DFT results

wurtzite AlN (space group P63mc); DFT-PBEsol (remark: without LO-TO splitting); top zone-centre optical mode: 715 cm^-1; vs measured: AlN (F-43m): highest zone-centre phonon = 646 cm⁻¹ (film, infrared spectroscopic ellipsometry)
zinc-blende BAs, +1.2% biaxial strain in the (001) plane; DFT-PBEsol; Poisson's ratio (Voigt–Reuss–Hill average): 0.139; v_L (polycrystal): 7.614 km s⁻¹; polycrystalline transverse sound velocity: 4.930 km s⁻¹; Θ_D (elastic): 669.8 K; vs measured: unstrained BAs (cubic, F-43m): Poisson's ratio = 0.22; unstrained BAs (zincblende, F-43m): Debye temperature = 800 K
rock-salt CaS (space group Fm-3m), +1.5% biaxial strain in the (001) plane, other dimensions held; DFT-PBE (remark: doubtful); electron effective mass: 0.44 m0
CsCl-type MgPd, +1% biaxial strain in the (001) plane; RPBE; density of states within about 0.2 eV of the Fermi energy: 0.387 states/eV per atom; direction-averaged Drude plasma frequency: 7.240 eV; free-carrier plasma energy in the ab plane: 7.722 eV; Drude plasma frequency for light polarized along c: 6.165 eV; bulk resistivity × MFP, directional mean: 8.988 10⁻¹⁶ Ω m²; (ρλ)_ab: 8.389 10⁻¹⁶ Ω m²
N3 Ti1 Zr2 (space group I4/mmm); DFT-PBEsol; 300 K lattice-scattering resistivity in the basal plane: 23.86 μΩ cm; ρ_c (phonon-limited, 300 K): 29.63 μΩ cm; electron-phonon coupling constant λ: 1.008; mean free path of electrons at 300 K: 3.316 nm
fcc Ir, at 5 GPa; DFT-PBEsol; computed band gap: 0.00 eV; vs measured: Ir (Fm-3m) at ambient pressure: band gap = 0 eV (a metal, no gap)
IrRhAg2 (space group P3m1); DFT (LDA); formation energy per atom: 0.15 eV per atom
antifluorite Na₂Te; r2SCAN+D3(BJ); directional harmonic mean hole mass ⟨1/m_h*⟩⁻¹: 0.727 m0
AlB2-type NbB₂; DFT-PBEsol; density of states within about 0.2 eV of the Fermi energy: 0.326 states/eV per atom; average v_F: 8.357 10⁵ m/s; arithmetic mean of the Voigt and Reuss shear moduli: 217.5 GPa; modulus of elasticity (Hill average): 526.5 GPa; single-crystal elastic constant C11: 614.6 GPa; single-crystal elastic constant C12: 130.6 GPa; vs measured: Young's modulus = 630 GPa
Al1 As1 In1 P1 (space group Pmm2), -1% biaxial strain in the (001) plane; RPBE; directional harmonic mean hole mass ⟨1/m_h*⟩⁻¹: 0.170 m0; energy relative to the unstrained structure: 1.532 meV per atom; mean in-plane normal stress in the tension-positive convention: -0.967 GPa
B1 LiCl, -1.5% biaxial strain in the (110) plane; DFT (LDA); energy relative to the unstrained structure: 2.007 meV per atom; mean in-plane normal stress in the tension-positive convention: -1.419 GPa
O3-NaRhO2 (space group R-3m), +3% biaxial strain in the (11-20) plane; PET-OMat-S (machine-learned potential); energy relative to the unstrained structure: 13.34 meV per atom; mean in-plane normal stress in the tension-positive convention: 6.146 GPa